First-principles data

Within GGA-PBE, Ag2LiScBr6 (Fm-3m) (at 6 GPa) is found to have a length of lattice vector a of 9.907 Å, a mass density of 5.104 g cm⁻³, a ⟨dNN⟩ of 2.651 Å and a ⟨dNN⟩ (Br site, 2-fold coordination) of 2.477 Å.

Within GGA-PBEsol, hafnium titanium silicide (HfTiSi2) (No. 65) is found to have a length of lattice vector a of 3.749 Å, a unit cell dimension b of 4.412 Å, a lattice parameter c of 7.581 Å, a mass density of 7.482 g cm⁻³ and a ⟨dNN⟩ of 2.632 Å.

dhcp aluminum was studied in GGA-PBE, where its length of lattice vector a equals 2.850 Å, its lattice parameter c equals 9.404 Å, its mass density equals 2.709 g cm⁻³, its ⟨dNN⟩ equals 2.850 Å, its shortest bond length from Al to its first coordination sphere equals 2.850 Å and its distance from Al to its farthest first-shell neighbor equals 2.870 Å. Experimentally, Al (Fm-3m) has a density of 2.7 g/cm³ (cast).

A 2D sheet of titanium(III) chloride (TiCl3) was studied in GGA-PBE (remark: doubtful), where its length of lattice vector a equals 6.078 Å.

TiVO4 (P21/c) (-1.6% uniaxial strain along [100]) was studied in GGA-PBE, where its length of lattice vector a equals 5.369 Å, its unit cell dimension b equals 4.660 Å, its lattice parameter c equals 5.426 Å, its mass density equals 4.382 g cm⁻³, its ⟨dNN⟩ equals 1.924 Å and its shortest bond length from O to its first coordination sphere equals 1.909 Å.

Within GGA-PBEsol, intermetallic PdCuNiSn (No. 216) (under 2.5 GPa pressure) is found to have a length of lattice vector a of 6.068 Å, a mass density of 10.33 g cm⁻³, a ⟨dNN⟩ of 2.627 Å, a shortest bond length from Sn to its first coordination sphere of 2.627 Å, a distance from Sn to its farthest first-shell neighbor of 2.627 Å and a volumetric change of -1.447 %.

SnSiO4 (No. 9) (uniaxial strain ε = -1% along [100]) was studied in GGA-PBE, where its length of lattice vector a equals 12.13 Å, its unit cell dimension b equals 9.059 Å, its lattice parameter c equals 5.118 Å, its mass density equals 2.716 g cm⁻³, its ⟨dNN⟩ equals 1.739 Å and its shortest bond length from Si to its first coordination sphere equals 1.624 Å.

Within PBE+D3(BJ), trigonal Se (P3221) (+1% uniaxial strain along [0001]) is found to have a length of lattice vector a of 4.018 Å, a lattice parameter c of 5.185 Å, a mass density of 5.426 g cm⁻³, a ⟨dNN⟩ of 2.449 Å, a shortest bond length from Se to its first coordination sphere of 2.449 Å and a distance from Se to its farthest first-shell neighbor of 2.449 Å. Experiment gives unstrained Se (gray (hexagonal), P3121) a = 4.36, c = 4.95 Å. Experiment gives unstrained Se (trigonal, P3121) a density of 4.819 g/cm³ (298 K).

Within GGA-PBEsol, NbLi6AsO8 (No. 3) (uniaxial strain ε = +2% along [010]) is found to have a length of lattice vector a of 4.972 Å, a unit cell dimension b of 6.056 Å, a lattice parameter c of 5.043 Å, a mass density of 3.892 g cm⁻³, a ⟨dNN⟩ of 1.932 Å and a shortest bond length from Li to its first coordination sphere of 1.976 Å.

α-BFO was studied in GGA-PBEsol, where its length of lattice vector a equals 5.545 Å, its lattice parameter c equals 13.63 Å, its mass density equals 8.586 g cm⁻³, its ⟨dNN⟩ equals 2.011 Å, its shortest bond length from O to its first coordination sphere equals 1.936 Å and its distance from O to its farthest first-shell neighbor equals 2.439 Å. In experiments on BiFeO3 (R3c), a = 5.58, c = 13.857 Å (powder X-ray diffraction) and the density is 8.37 g/cm³.

Within GGA-PBEsol, calcium yttrium chromium oxide (CaY2CrO6) (No. 148) ((0001) biaxial strain, ε = -2%) is found to have a length of lattice vector a of 5.569 Å, a lattice parameter c of 13.51 Å, a mass density of 5.023 g cm⁻³, a ⟨dNN⟩ of 1.994 Å, a shortest bond length from Cr to its first coordination sphere of 1.904 Å and a distance from Cr to its farthest first-shell neighbor of 1.904 Å.

Within GGA-PBE, WTi2VO8 (Pmmm) (-1.5% uniaxial strain along [100]) is found to have a length of lattice vector a of 2.880 Å, a unit cell dimension b of 6.626 Å, a lattice parameter c of 6.761 Å, a mass density of 5.901 g cm⁻³, a ⟨dNN⟩ of 1.963 Å and a shortest bond length from O to its first coordination sphere of 1.943 Å.

A 2D sheet of tungsten molybdenum sulfide (WMoS4) was studied in GGA-PBE, where its length of lattice vector a equals 3.186 Å, its unit cell dimension b equals 5.519 Å, its ⟨dNN⟩ equals 2.414 Å, its z_max − z_min of the atomic positions equals 3.133 Å, its shortest bond length from W to its first coordination sphere equals 2.411 Å and its distance from W to its farthest first-shell neighbor equals 2.418 Å.

Within GGA-PBEsol, magnesium tungsten boride (Mg2WB6) (No. 191) is found to have a length of lattice vector a of 3.012 Å, a lattice parameter c of 10.48 Å, a mass density of 5.995 g cm⁻³, a ⟨dNN⟩ of 1.970 Å, a shortest bond length from Mg to its first coordination sphere of 2.439 Å and a distance from Mg to its farthest first-shell neighbor of 2.543 Å.

Within GGA-PBEsol, magnesium zinc oxide (MgZnO2) (No. 156) ((0001) biaxial strain, ε = +1%) is found to have a length of lattice vector a of 3.300 Å, a lattice parameter c of 5.068 Å, a mass density of 4.228 g cm⁻³, a ⟨dNN⟩ of 1.981 Å, a shortest bond length from Mg to its first coordination sphere of 1.973 Å and a distance from Mg to its farthest first-shell neighbor of 1.995 Å.

barium titanium vanadium sulfide (Ba2TiVS6) (No. 164) ((0001) biaxial strain, ε = +2.25%) was studied in GGA-PBEsol, where its length of lattice vector a equals 6.811 Å, its lattice parameter c equals 5.533 Å, its mass density equals 4.226 g cm⁻³, its ⟨dNN⟩ equals 2.572 Å, its shortest bond length from Ba to its first coordination sphere equals 3.357 Å and its distance from Ba to its farthest first-shell neighbor equals 3.449 Å.

Within r²SCAN, niobium vanadium nitride (NbVN2) (No. 187) is found to have a length of lattice vector a of 2.857 Å, a lattice parameter c of 5.519 Å, a mass density of 7.316 g cm⁻³ and a ⟨dNN⟩ of 2.124 Å.

palladium nickel germanide (PdNiGe2) (No. 31) (uniaxial strain ε = +3% along [001]) was studied in GGA-PBEsol, where its length of lattice vector a equals 3.387 Å, its unit cell dimension b equals 5.610 Å, its lattice parameter c equals 6.170 Å, its mass density equals 8.793 g cm⁻³, its ⟨dNN⟩ equals 2.413 Å and its shortest bond length from Ni to its first coordination sphere equals 2.419 Å.

Ni2NH (No. 115) (under 16 GPa pressure) was studied in GGA-PBEsol, where its length of lattice vector a equals 2.547 Å, its lattice parameter c equals 4.620 Å, its mass density equals 7.333 g cm⁻³, its ⟨dNN⟩ equals 1.682 Å, its shortest bond length from Ni to its first coordination sphere equals 1.643 Å and its distance from Ni to its farthest first-shell neighbor equals 1.800 Å.

zirconium cobalt germanide (ZrCo6Ge6) (No. 191) ((0001) biaxial strain, ε = +2%) was studied in GGA-PBE, where its length of lattice vector a equals 5.168 Å, its lattice parameter c equals 7.687 Å, its mass density equals 8.223 g cm⁻³, its ⟨dNN⟩ equals 2.451 Å, its shortest bond length from Co to its first coordination sphere equals 2.431 Å and its distance from Co to its farthest first-shell neighbor equals 2.675 Å. In experiments on unstrained ZrCo6Ge6 (P6/mmm), a = 5.061, c = 7.808 Å (single crystal, X-ray diffraction) and the density is 8.45 g/cm³.

La4N3F3 (No. 10) was studied in GGA-PBE, where its length of lattice vector a equals 6.491 Å, its unit cell dimension b equals 3.926 Å, its lattice parameter c equals 7.091 Å, its mass density equals 6.016 g cm⁻³, its ⟨dNN⟩ equals 2.440 Å and its β angle of the conventional unit cell equals 91.18 degrees.

cadmium mercury telluride (Cd4HgTe5) (No. 44) was studied in GGA-PBE, where its length of lattice vector a equals 4.695 Å, its unit cell dimension b equals 23.43 Å, its lattice parameter c equals 6.616 Å, its mass density equals 5.880 g cm⁻³ and its ⟨dNN⟩ equals 2.867 Å.

Nb2CSi (No. 59) (under 3 GPa pressure) was studied in GGA-PBE, where its length of lattice vector a equals 3.103 Å, its unit cell dimension b equals 4.754 Å, its lattice parameter c equals 7.602 Å, its mass density equals 6.692 g cm⁻³, its ⟨dNN⟩ equals 2.241 Å and its shortest bond length from Nb to its first coordination sphere equals 2.114 Å.

Within r²SCAN, D023 ZrAl3 (I4/mmm) (at 4 GPa) is found to have a length of lattice vector a of 3.955 Å, a lattice parameter c of 17.01 Å, a mass density of 4.298 g cm⁻³, a ⟨dNN⟩ of 2.798 Å, a shortest bond length from Al to its first coordination sphere of 2.796 Å and a distance from Al to its farthest first-shell neighbor of 2.981 Å. Experimentally, ZrAl3 (I4/mmm) at ambient pressure has a = 3.999, c = 17.283 Å. Experimentally, ZrAl3 (tetragonal, I4/mmm) at ambient pressure has a density of 4.1 g/cm³.